Simulation summary

In experiments on NiSi (Pnma), the volume is 12.09 Å³/atom (diffraction). PET-OMat-S (machine-learned potential) predicts that orthorhombic NiSi in Pnma has an atomic volume of 12.1 Å3/atom.
DFT-PBEsol predicts that cubic AuW in Pm3̄m has an atomic volume of 16.3 Å3/atom.
PBE+U gives orthorhombic F₅KNiRb in Cmcm an atomic volume of 17.5 Å3/atom.
PBE+D4 gives trigonal GaInSSe in P3m1 an atomic volume of 25.1 Å3/atom.